Relaxed structures from a DFT study of Au on La's site in LaAlO3 (R-3c)

They can include metastable forms and reference structures, such as a clean host or a free molecule. Learned potentials proposed many of the starting structures, and made any amorphous part.

A periodic cell (Al40AuLa39O120), relaxed in r2SCAN:
200
Lattice="-2.6844 -4.6495 13.1107 8.0532 7.7492 8.7405 -13.4219 1.5498 4.3702" pbc="T T T"
La -5.373 0.031 3.274
O -2.897 0.015 3.29
O 1.439 2.521 3.269
Al -2.66 1.56 4.35
Al -8.082 1.571 4.381
La -2.677 -1.459 5.431
O -4.144 0.942 5.447
La -5.352 3.115 5.444
La -0.045 3.075 5.4
O -2.605 3.151 5.44
O 2.89 3.16 5.424
O -6.842 0.673 5.517
O -9.573 1.005 5.496
O -1.482 0.757 5.585
O 1.301 1.064 5.612
Al -0.001 0.073 6.532
Al -5.365 0.011 6.55
Al 2.678 4.661 6.552
O -1.223 -0.983 7.589
O -3.914 -0.651 7.585
O -9.26 -0.601 7.6
Au -13.074 0.952 7.648
La -8.001 1.582 7.65
La -2.693 1.58 7.637
O -9.349 3.661 7.613
O 1.425 3.714 7.632
O -6.651 3.981 7.626
O -1.269 3.977 7.616
O 4.113 4.011 7.642
La 5.366 6.215 7.649
O -6.593 -0.915 7.668
O -5.5 1.544 7.678
O -3.963 3.761 7.65
O 2.523 6.184 7.681
O -11.079 1.512 7.752
O -0.158 1.502 7.758
Al -8.04 -1.535 8.739
Al -2.683 -1.54 8.721
Al -5.371 3.121 8.741
Al -0.004 3.11 8.738
Al -10.793 3.141 8.77
O -13.254 0.19 9.6
O 6.484 7.156 9.682
O -4.136 -2.128 9.81
O -7.915 0.024 9.811
La -5.364 0.018 9.832
La -0.005 0.013 9.828
O -2.521 0.051 9.757
O -9.488 2.193 9.818
O -6.793 2.479 9.835
La -8.054 4.666 9.835
O -5.251 4.693 9.795
La -2.691 4.653 9.828
O 0.148 4.7 9.776
La 2.681 4.655 9.825
O 1.216 7.166 9.826
O -1.447 -2.428 9.888
La -10.686 -0.007 9.877
O -4.112 2.246 9.862
O 1.256 2.243 9.876
O -1.427 2.518 9.864
O 3.872 6.837 9.881
O -1.459 6.876 9.89
Al -5.37 -3.084 10.922
Al -8.055 1.56 10.92
Al -2.682 1.566 10.918
Al 2.672 1.554 10.92
Al -5.368 6.212 10.923
Al 0.001 6.207 10.92
Al 5.364 6.271 10.896
O -3.907 -3.758 11.905
O -12.007 0.829 11.933
La -8.034 -1.553 12.034
La -2.7 -1.528 12.02
O -9.315 0.632 12.011
O -3.953 0.636 11.981
O 1.417 0.634 12.013
O -6.633 0.898 11.99
O -1.263 0.882 11.979
La -10.751 3.11 12.014
O -8.21 3.095 12.026
La -5.362 3.098 12.011
La 0.006 3.098 12.011
O 2.566 3.091 12.047
O -6.624 5.287 12.022
O -1.236 5.251 12.004
O -3.932 5.519 11.961
O 1.46 5.549 11.964
La -2.676 7.749 11.965
La -13.421 -1.564 12.075
O -10.854 -1.578 12.067
O -5.506 -1.564 12.056
O -0.143 -1.573 12.063
O -2.832 3.074 12.07
O 4.194 5.273 12.051
O -5.446 7.718 12.1
O -0.168 7.72 12.085
Al -2.748 -4.608 13.133
Al -10.745 0.004 13.11
Al -5.372 0.017 13.106
Al -0.007 0.009 13.112
Al -8.059 4.657 13.111
Al -2.678 4.656 13.1
Al 2.705 4.664 13.108
O -2.604 -2.989 14.083
O -10.629 1.586 14.147
O -5.223 1.603 14.148
O -2.543 6.29 14.089
La -10.733 -3.08 14.209
O -7.92 -3.06 14.164
O -9.489 -0.858 14.243
O -4.108 -0.817 14.219
O -12.181 -0.617 14.202
O -6.806 -0.596 14.209
O -1.425 -0.607 14.207
La -2.691 1.532 14.2
La -8.063 1.555 14.198
O 0.13 1.592 14.161
La 2.675 1.562 14.208
O -6.794 3.768 14.208
O -1.43 3.799 14.242
O -9.473 4.023 14.211
O 1.252 4.039 14.183
O -4.113 4.062 14.22
O -7.888 6.217 14.218
La -5.389 6.159 14.159
La 0.03 6.198 14.184
O 2.809 6.235 14.165
La -5.326 -3.074 14.264
O 3.922 3.769 14.25
O -4.271 8.478 14.434
Al -2.704 -1.567 15.313
Al -13.43 -1.545 15.323
Al -8.064 -1.537 15.298
Al -5.383 3.102 15.291
Al 0.011 3.112 15.286
Al -2.639 7.688 15.298
O -11.99 -2.214 16.344
O 1.439 2.439 16.335
O -6.502 7.255 16.284
O -9.33 -2.478 16.381
O -4.027 -2.321 16.387
O -6.663 -2.197 16.366
La -10.749 0 16.4
O -8.218 -0.016 16.433
La -5.359 -0.016 16.381
O -2.815 0.026 16.4
La -0.016 0.024 16.393
O -6.647 2.171 16.358
O -1.255 2.209 16.395
O -9.328 2.427 16.353
O -3.961 2.447 16.366
La -8.101 4.617 16.377
O -5.585 4.632 16.427
La -2.629 4.567 16.385
O 5.224 4.614 16.443
O -0.112 4.651 16.41
La 2.694 4.662 16.384
O -3.801 6.594 16.388
O -14.652 -2.511 16.451
Al -8.059 1.559 17.476
Al -2.69 1.551 17.485
Al 2.679 1.561 17.481
Al -5.333 6.135 17.478
O -10.586 -1.506 18.527
O -2.569 3.136 18.542
O -7.903 3.166 18.51
O 2.814 3.151 18.511
O -1.451 5.588 18.549
O -6.813 5.694 18.542
La -13.505 -1.506 18.607
O -12.169 0.683 18.607
O -6.804 0.711 18.609
O -1.435 0.672 18.598
O -4.119 0.931 18.575
O -9.485 0.959 18.596
O 1.249 0.965 18.582
La -5.377 3.075 18.577
La 0.007 3.112 18.587
O 1.234 5.325 18.625
O -4.169 5.349 18.684
Al -10.755 -0.001 19.665
Al -5.377 0.011 19.666
Al -8.054 4.68 19.653
Al -2.687 4.653 19.678
O -6.604 4 20.686
O -1.234 3.996 20.704
O -10.894 1.511 20.819
La -8.062 1.55 20.753
O -5.504 1.539 20.789
La -2.681 1.539 20.751
O -9.299 3.705 20.75
O -3.92 3.718 20.784
O 1.443 3.717 20.764
Al -5.371 3.105 21.841
Al -0.004 3.11 21.854
O -6.813 2.494 22.926
La -8.072 4.663 22.946
O -5.253 4.686 22.907
O -9.487 2.25 23

A periodic cell (Al40AuLa39O120, charge +2), relaxed in r2SCAN:
200
Lattice="-2.6844 -4.6495 13.1107 8.0532 7.7492 8.7405 -13.4219 1.5498 4.3702" pbc="T T T"
Al 0.002 -0.001 0.018
O -2.981 0.035 3.234
O 1.519 2.574 3.243
O -1.045 1.888 3.305
Au 0.001 0.004 3.958
Al -2.711 1.52 4.327
Al -8.055 1.563 4.385
O -1.418 0.477 5.375
O 1.119 0.995 5.38
O -2.442 3.051 5.425
O -6.775 0.657 5.473
O -4.061 0.918 5.489
La -5.372 3.111 5.453
O 2.832 3.057 5.508
La -0.006 3.225 5.469
O -9.487 0.979 5.561
Al -5.365 -0.002 6.56
Al 2.689 4.659 6.569
Al -0.001 0.003 6.706
O -1.255 -0.946 7.61
O -3.947 -0.648 7.64
La -7.986 1.538 7.636
O -0.199 1.561 7.617
O -9.314 3.636 7.626
O -3.942 3.727 7.63
O 1.417 3.742 7.65
O -6.632 4.005 7.641
O -1.265 4.022 7.644
La 5.386 6.212 7.645
O -6.641 -0.899 7.651
O -9.347 -0.569 7.686
O -11.273 1.518 7.673
O -5.501 1.548 7.657
La -2.75 1.577 7.718
O 4.105 4.031 7.692
Al -2.692 -1.56 8.734
Al -8.047 -1.549 8.742
Al -10.751 3.142 8.702
Al -5.38 3.107 8.746
Al -0.01 3.11 8.742
O -13.125 0.087 9.746
O 6.56 7.106 9.703
O -1.42 -2.447 9.82
O -4.116 -2.187 9.815
La -10.632 -0.058 9.842
O -7.901 -0.006 9.848
O -2.527 0.013 9.804
O -9.567 2.132 9.793
O -4.116 2.182 9.84
O 1.253 2.174 9.819
O -6.821 2.466 9.816
O -1.435 2.473 9.825
O -5.212 4.646 9.829
La -8.042 4.663 9.834
La -2.682 4.668 9.844
O 0.164 4.654 9.827
La 2.684 4.664 9.839
O -1.415 6.845 9.827
O 3.922 6.791 9.819
O 1.255 7.123 9.847
La -5.373 -0.017 9.855
La -0.009 -0.004 9.9
Al -8.054 1.548 10.922
Al -2.686 1.549 10.937
Al 2.672 1.541 10.929
Al -5.369 6.203 10.916
Al -0.006 6.198 10.929
Al 5.392 6.275 10.913
O -3.941 -3.739 11.972
La -8.033 -1.568 12.041
La -2.689 -1.576 12.017
O -0.157 -1.553 12.018
O -10.893 -1.546 12.019
O -5.518 -1.549 12.02
O -9.305 0.639 12.025
O -3.928 0.615 12.046
O 1.418 0.631 12.016
O -11.975 0.942 11.985
O -6.616 0.93 12.009
O -1.247 0.917 11.995
O -8.237 3.115 11.981
La -5.366 3.11 12.026
O -2.852 3.094 12.025
La -0.004 3.106 12.02
O 2.536 3.1 12.007
O -6.641 5.296 12.013
O -1.257 5.27 12
O -3.946 5.565 12.014
O 1.439 5.555 12.007
La 2.656 7.745 11.999
O -5.534 7.755 11.97
La -2.699 7.76 12.015
La -10.684 3.143 12.085
O 4.18 5.278 12.054
O -0.17 7.74 12.062
Al -10.731 0.001 13.112
Al -5.37 -0.01 13.122
Al -0.005 -0.002 13.116
Al 2.679 4.639 13.109
Al -8.031 4.662 13.123
Al -2.682 4.654 13.108
O -2.49 -3.035 14.074
O -4.061 8.327 14.072
La -10.729 -3.098 14.213
O -7.877 -3.103 14.209
La -5.324 -3.143 14.192
O -9.481 -0.918 14.211
O -12.168 -0.627 14.189
O -6.817 -0.615 14.18
O -1.449 -0.592 14.187
La -8.057 1.538 14.195
O -5.199 1.545 14.21
La -2.686 1.546 14.193
La 2.674 1.541 14.207
O -10.586 1.551 14.196
O 0.163 1.552 14.198
O -6.797 3.698 14.165
O -1.42 3.731 14.193
O 3.944 3.739 14.206
O -9.476 4.003 14.195
O -4.109 4.033 14.212
O 1.262 4.008 14.197
La 5.268 6.135 14.206
O -2.468 6.202 14.185
La 0 6.203 14.201
O 2.821 6.199 14.203
La -5.348 6.264 14.185
O -4.149 -0.962 14.295
O -7.83 6.182 14.302
Al -13.424 -1.552 15.295
Al -2.631 -1.603 15.282
Al -8.035 -1.55 15.288
Al -5.383 3.125 15.278
Al -0.004 3.102 15.284
Al -2.758 7.732 15.283
O -14.684 -2.472 16.34
O -3.906 6.699 16.343
O -9.287 -2.47 16.391
O -11.992 -2.2 16.378
O -6.547 -2.133 16.366
La -10.735 -0.008 16.396
O -8.206 -0.003 16.391
O -2.895 -0.048 16.42
La 0.005 0.038 16.367
La -5.393 0.068 16.364
O -6.648 2.206 16.379
O -1.291 2.186 16.372
O -9.331 2.448 16.389
O -3.98 2.477 16.401
O 1.402 2.454 16.39
La -8.099 4.596 16.371
La -2.664 4.626 16.36
La 2.665 4.634 16.404
O 5.204 4.641 16.38
O -5.617 4.699 16.36
O -0.162 4.666 16.374
O -6.476 7.453 16.414
Al -5.327 6.193 17.434
Al -8.059 1.549 17.481
Al 2.677 1.538 17.477
Al -2.698 1.565 17.48
O -10.544 -1.53 18.546
O -6.789 5.66 18.528
La -13.479 -1.563 18.562
O -12.17 0.629 18.58
O -6.775 0.627 18.561
O -1.414 0.659 18.568
O -9.468 0.925 18.582
O -4.101 0.914 18.581
O 1.26 0.883 18.571
O -7.879 3.116 18.559
La -5.371 3.095 18.578
O -2.542 3.113 18.568
La -0.002 3.095 18.586
O 2.823 3.088 18.563
O -4.135 5.325 18.6
O 1.264 5.288 18.572
O -1.411 5.542 18.574
Al -10.746 -0.015 19.655
Al -5.363 0.003 19.664
Al -2.684 4.648 19.67
Al 2.684 4.644 19.66
Al -8.062 4.65 19.661
O -5.533 1.553 20.748
O -0.176 1.56 20.749
O -9.33 3.723 20.74
O -6.627 4.021 20.726
O -10.916 1.521 20.762
La -8.061 1.552 20.758
La -2.686 1.572 20.779
O -3.956 3.746 20.751
O 1.419 3.742 20.759
O -1.268 4.011 20.767
La -5.366 6.133 20.823
Al -5.371 3.09 21.845
Al 0.003 3.098 21.854
O -9.474 2.174 22.919
O -6.787 2.461 22.925
O -5.209 4.665 22.907
La -8.068 4.644 22.967

A periodic cell (Al40AuLa39O120, charge -2), relaxed in r2SCAN:
200
Lattice="-2.6844 -4.6495 13.1107 8.0532 7.7492 8.7405 -13.4219 1.5498 4.3702" pbc="T T T"
Al 0 -0.001 0.021
La -5.372 0.002 3.277
O -2.911 0 3.276
Au 0.001 -0.007 3.276
O -1.306 2.259 3.275
O 1.454 2.515 3.278
Al -8.056 1.549 4.372
Al -2.661 1.536 4.362
La -2.626 -1.519 5.418
La -0.001 3.032 5.416
O -6.786 0.629 5.458
O -1.462 0.68 5.549
O -9.457 0.903 5.465
O -4.113 0.921 5.464
O -7.878 3.095 5.465
La -5.356 3.09 5.461
O -2.536 3.11 5.463
O 2.858 3.101 5.461
O 1.324 0.929 5.555
Al 0.002 -0.002 6.535
Al -10.758 0.01 6.564
Al -5.36 -0.003 6.553
Al -2.68 4.648 6.553
Al 2.679 4.642 6.552
O -6.625 -0.922 7.645
O -9.304 -0.645 7.643
O -10.815 1.547 7.65
La -8.07 1.547 7.647
La -2.675 1.548 7.641
O -1.26 4.013 7.649
O 4.107 4.012 7.646
O -1.262 -0.908 7.665
O -3.945 -0.631 7.651
O -5.531 1.549 7.65
O -0.156 1.545 7.672
O -9.306 3.741 7.655
O -3.947 3.739 7.652
O 1.428 3.729 7.652
O -6.628 4.019 7.652
La 5.375 6.198 7.654
Al -8.055 -1.549 8.744
Al -2.684 -1.547 8.735
Al -10.759 3.083 8.735
Al -5.368 3.098 8.742
Al 0.005 3.098 8.738
O 6.586 7.071 9.743
O -1.421 -2.464 9.829
O -4.111 -2.181 9.827
La -10.789 0.032 9.791
O -7.876 0 9.832
La -5.365 0.004 9.831
O -2.522 0.006 9.833
La 0 -0.004 9.822
O -9.457 2.191 9.835
O -4.108 2.189 9.84
O 1.262 2.181 9.843
O -6.786 2.467 9.838
O -1.422 2.474 9.843
La -8.063 4.639 9.83
O -5.204 4.649 9.836
La -2.685 4.647 9.833
O 0.169 4.649 9.831
La 2.697 4.65 9.836
O -1.42 6.824 9.824
O 3.935 6.824 9.831
O 1.258 7.118 9.829
O -13.272 -0.063 9.923
Al -5.369 -3.101 10.928
Al -8.052 1.547 10.926
Al -2.684 1.551 10.928
Al -5.369 6.198 10.929
Al 0 6.197 10.923
Al 5.391 6.213 10.932
O -3.945 -3.74 11.996
O -10.905 -1.555 12.024
La -2.685 -1.557 12.022
La -13.425 -1.543 12.013
La -8.05 -1.549 12.018
O -5.532 -1.549 12.018
O -0.166 -1.549 12.016
O -9.313 0.632 12.018
O -3.947 0.636 12.015
O 1.428 0.627 12.022
O -12.004 0.91 12.045
O -6.629 0.915 12.02
O -1.259 0.919 12.021
La -10.74 3.094 12.014
O -8.209 3.098 12.024
La -5.369 3.11 12.029
O -2.851 3.099 12.024
La 0.002 3.098 12.02
O 2.517 3.096 12.024
O -6.63 5.285 12.02
O -1.26 5.276 12.014
O 4.097 5.28 12.01
O -3.943 5.563 12.016
O 1.42 5.563 12.019
O -0.164 7.746 12.014
O -5.526 7.752 11.995
La -2.689 7.752 12.024
Al -10.736 -0.004 13.109
Al -5.368 -0.001 13.112
Al 0.001 -0.01 13.113
Al -8.05 4.65 13.113
Al -2.689 4.65 13.116
Al 2.689 4.654 13.113
O -2.538 -3.04 14.114
O -4.046 8.366 14.114
O -7.878 -3.1 14.202
La -5.314 -3.129 14.245
O -9.472 -0.923 14.196
O -4.106 -0.895 14.201
O -12.154 -0.641 14.217
O -6.794 -0.624 14.207
O -1.422 -0.623 14.206
O -10.568 1.544 14.211
La -2.685 1.534 14.21
La 2.691 1.547 14.202
La -8.052 1.551 14.207
O -5.204 1.558 14.199
O 0.173 1.551 14.201
O -6.795 3.73 14.207
O -1.421 3.726 14.203
O 3.943 3.725 14.204
O -9.475 4.014 14.209
O -4.111 4.026 14.207
O 1.262 4.022 14.205
O -7.905 6.19 14.203
O -2.507 6.192 14.205
La -0.01 6.207 14.208
O 2.862 6.198 14.202
La -5.372 6.262 14.25
Al -13.423 -1.551 15.302
Al -8.049 -1.554 15.293
Al -2.684 -1.578 15.303
Al -10.734 3.096 15.3
Al -5.366 3.104 15.296
Al 0.005 3.099 15.296
O -14.691 -2.464 16.366
O -9.324 -2.464 16.381
O -12.005 -2.189 16.397
O -6.645 -2.182 16.398
La -10.747 -0.013 16.395
O -8.225 0 16.387
La -5.356 -0.018 16.388
O -2.84 0.009 16.381
La 0.004 -0.003 16.388
O -6.629 2.181 16.388
O -1.252 2.181 16.391
O -9.313 2.466 16.393
O -3.94 2.462 16.387
O 1.432 2.47 16.383
O -5.527 4.637 16.398
La -2.681 4.645 16.391
O -0.158 4.644 16.393
O 5.209 4.65 16.386
La -8.04 4.667 16.388
La 2.697 4.657 16.382
O -3.912 6.776 16.388
O -6.67 7.043 16.39
Al -8.053 1.548 17.479
Al -2.681 1.54 17.484
Al 2.687 1.55 17.479
Al -5.366 6.224 17.475
La -13.477 -1.59 18.619
O -12.164 0.62 18.572
O -6.797 0.633 18.576
O -1.429 0.619 18.573
O -9.48 0.914 18.572
O -4.112 0.923 18.573
O 1.256 0.917 18.565
O -7.892 3.093 18.578
La -5.371 3.109 18.567
O -2.51 3.093 18.578
La 0.005 3.097 18.575
O 2.845 3.1 18.565
O -4.106 5.267 18.572
O 1.259 5.282 18.576
O -6.791 5.545 18.575
O -1.425 5.573 18.576
Al -10.741 -0.006 19.664
Al -8.051 4.652 19.666
Al -2.682 4.654 19.664
La -2.681 1.539 20.749
La -8.051 1.548 20.759
O -5.53 1.547 20.757
O -0.168 1.549 20.753
O -10.894 1.553 20.752
O -9.311 3.733 20.758
O -3.94 3.726 20.758
O 1.423 3.727 20.751
O -6.628 4.01 20.76
O -1.257 4.022 20.76
Al -5.366 3.097 21.849
Al 0.007 3.102 21.852
O -9.478 2.178 22.938
O -6.79 2.458 22.937
O -5.2 4.642 22.947
La -2.688 4.65 22.942
La -8.051 4.649 22.956

A periodic cell (Al40AuLa39O120, charge -4), relaxed in r2SCAN:
200
Lattice="-2.6844 -4.6495 13.1107 8.0532 7.7492 8.7405 -13.4219 1.5498 4.3702" pbc="T T T"
Al -0.004 0.002 0.017
O -2.968 0 3.273
Au -0.001 -0.005 3.275
O 1.483 2.56 3.272
Al -8.063 1.55 4.372
Al -2.671 1.548 4.364
La -2.568 -1.49 5.369
O -9.433 0.868 5.444
La -0.007 2.967 5.371
O -6.778 0.634 5.455
O -4.12 0.918 5.46
O -7.884 3.09 5.474
La -5.353 3.089 5.459
O -2.582 3.118 5.486
O 2.853 3.112 5.454
O -1.508 0.74 5.639
O 1.395 0.938 5.645
Al -5.35 -0.004 6.548
Al 0.002 -0.002 6.539
Al 2.669 4.635 6.544
Al -10.745 0.009 6.561
O -6.616 -0.914 7.648
O -9.287 -0.686 7.623
O -3.946 -0.634 7.65
La -8.073 1.549 7.646
La -2.683 1.555 7.647
O 4.097 3.991 7.63
La 5.369 6.192 7.643
O -1.264 -0.897 7.68
O -10.582 1.546 7.653
O -0.145 1.541 7.696
O -5.502 1.554 7.653
O 1.426 3.733 7.656
O -9.292 3.784 7.677
O -3.955 3.765 7.668
O -6.627 4.018 7.654
O -1.266 4.009 7.651
Al -8.056 -1.548 8.743
Al -2.684 -1.541 8.726
Al -10.747 3.083 8.738
Al -5.369 3.106 8.747
Al 0.007 3.099 8.735
La -10.835 0.063 9.749
O 6.535 7.019 9.65
O -1.42 -2.458 9.824
O -4.113 -2.175 9.82
O -7.878 0.007 9.825
La -5.364 0.016 9.831
O -2.532 0.018 9.83
La -0.002 -0.006 9.816
O -4.107 2.211 9.849
O -6.775 2.465 9.844
La -8.07 4.636 9.827
O 0.167 4.647 9.829
O -5.217 4.655 9.841
La -2.693 4.652 9.835
La 2.704 4.652 9.835
O -1.416 6.817 9.812
O 3.921 6.83 9.827
O 1.255 7.112 9.817
O -9.431 2.229 9.864
O 1.261 2.187 9.855
O -1.421 2.482 9.851
O -13.294 -0.131 10.012
Al -5.372 -3.098 10.93
Al -8.052 1.548 10.93
Al -2.688 1.561 10.931
Al -5.371 6.201 10.935
Al -0.002 6.195 10.916
Al 5.381 6.203 10.925
O -3.952 -3.748 11.972
O -10.901 -1.562 12.034
La -13.427 -1.55 12.022
La -8.051 -1.546 12.018
O -5.53 -1.546 12.016
La -2.69 -1.548 12.014
O -0.17 -1.543 12.011
O -9.314 0.636 12.021
O 1.418 0.627 12.022
O -3.96 0.656 12.005
O -6.635 0.908 12.019
O -1.266 0.924 12.022
La -10.734 3.096 12.022
O -8.184 3.095 12.045
La -5.375 3.124 12.04
O -2.849 3.104 12.03
La 0 3.102 12.019
O 2.513 3.09 12.032
O -6.636 5.297 12.02
O -1.269 5.281 12.008
O 4.051 5.289 11.986
O -3.946 5.559 12.012
O 1.4 5.554 12.019
O -0.154 7.748 11.996
La 2.668 7.749 12.016
O -5.515 7.758 11.974
La -2.688 7.753 12.019
O -12.013 0.898 12.067
Al -10.737 -0.007 13.107
Al -5.373 0.002 13.11
Al -0.002 -0.014 13.113
Al -8.049 4.655 13.116
Al -2.697 4.655 13.119
Al 2.688 4.659 13.112
O -2.569 -2.969 14.022
O -3.976 8.355 14.024
O -7.882 -3.096 14.198
O -9.47 -0.918 14.195
O -4.095 -0.849 14.18
O -12.148 -0.651 14.229
O -6.793 -0.619 14.214
O -1.418 -0.609 14.204
O -10.573 1.54 14.216
La -2.692 1.529 14.212
La 2.694 1.549 14.199
La -8.053 1.557 14.216
O -5.224 1.575 14.19
O 0.177 1.556 14.196
O -1.414 3.728 14.2
O 3.947 3.728 14.198
O -6.793 3.753 14.219
O -9.474 4.003 14.219
O -4.111 4.03 14.21
O 1.266 4.025 14.205
O -7.952 6.192 14.175
O -2.502 6.182 14.203
La -0.013 6.215 14.21
O 2.864 6.198 14.201
La -5.263 -3.152 14.288
La -5.378 6.326 14.296
Al -8.052 -1.554 15.292
Al -2.692 -1.566 15.297
Al -13.428 -1.55 15.311
Al -10.739 3.092 15.306
Al -5.366 3.112 15.298
Al 0.012 3.102 15.294
O -14.705 -2.454 16.347
O -9.35 -2.452 16.373
O -12.019 -2.193 16.406
O -6.691 -2.192 16.416
O -4.108 -2.195 16.383
La -10.758 -0.018 16.404
O -8.229 0.002 16.387
La -5.355 -0.018 16.39
O -2.809 0.032 16.365
La 0.006 0.002 16.385
O -6.65 2.199 16.386
O -1.244 2.196 16.396
O -9.335 2.446 16.401
O -3.94 2.443 16.381
O 1.441 2.47 16.372
O -5.492 4.609 16.422
La -2.675 4.633 16.388
O -0.136 4.637 16.397
La -8.037 4.67 16.389
La 2.709 4.668 16.371
O 5.215 4.65 16.388
O -3.881 6.729 16.39
O -6.788 6.84 16.388
Al -8.061 1.547 17.48
Al -2.677 1.533 17.483
Al 2.688 1.556 17.471
Al -5.37 6.212 17.48
O -12.166 0.619 18.572
O -6.805 0.646 18.579
O -1.436 0.617 18.576
O -9.483 0.904 18.572
O -4.115 0.919 18.567
O 1.252 0.918 18.552
O -7.91 3.086 18.586
La -5.374 3.116 18.563
O -2.508 3.088 18.578
La 0.011 3.103 18.571
O 2.837 3.108 18.551
O -4.095 5.258 18.574
O 1.261 5.292 18.577
O -6.774 5.506 18.6
O -1.421 5.574 18.578
La -13.531 -1.624 18.663
Al -10.744 -0.005 19.664
Al -5.367 0.001 19.663
Al -8.049 4.654 19.669
Al -2.681 4.659 19.662
La -2.681 1.525 20.737
O -0.163 1.547 20.745
O -10.877 1.567 20.741
O 1.415 3.729 20.741
O -5.524 1.549 20.751
La -8.053 1.551 20.758
O -9.309 3.744 20.758
O -3.939 3.724 20.757
O -6.635 3.994 20.771
O -1.256 4.018 20.756
Al -5.364 3.092 21.847
Al 0.01 3.107 21.85
O -9.477 2.186 22.932
O -6.786 2.445 22.93
La -2.687 4.648 22.939
O -5.2 4.635 22.952
La -8.052 4.651 22.963
